optB88-vdW run on K2CrO4 [Pnma] finished: volume per atom = 16.5 Å^3/atom; vs measured: volume 16.84 Å³/atom (diffraction)